When Fe1 In17 Mo3 O36 [P1] is calculated with r2SCAN, the volume is 12.2 Å³/atom. When La2Zn7Ga [P4mm] is calculated with r2SCAN, the volume is 19.4 Å³/atom. When S2 Sb4 Se1 [R-3m] is calculated with r²SCAN+D4, the volume is 27.2 Å³/atom. We ran r2SCAN on Li3GdSb2 [P-3m1] and found that its volume is 21.6 Å³/atom. When Nb1 S3 [P21/m] is calculated with r²SCAN+D4, the volume is 19.2 Å³/atom. We ran r2SCAN on In1 Pt2 Tb1 [Pnma] and found that its volume is 20.2 Å³/atom. We ran r²SCAN+D4 on Ir2 La4 Te1 [R-3m] and found that its volume is 31.5 Å³/atom. When Pd2Ag2Al [I4/mmm] is calculated with r2SCAN, the volume is 15.5 Å³/atom. We ran r²SCAN+rVV10 on As2 Te4 Zr5 [R-3m] and found that its volume is 24.4 Å³/atom. We ran r2SCAN on LaLuIr4 [F-43m] and found that its volume is 18.2 Å³/atom. We ran HSE06 on Ga8 O48 Se16 Sr3 Zn1 [P1] and found that its volume is 13.9 Å³/atom. We ran r2SCAN on Au2 Ti1 [I4/mmm] and found that its volume is 16.9 Å³/atom. Measurements on it find a volume of 16.74 Å³/atom (diffraction).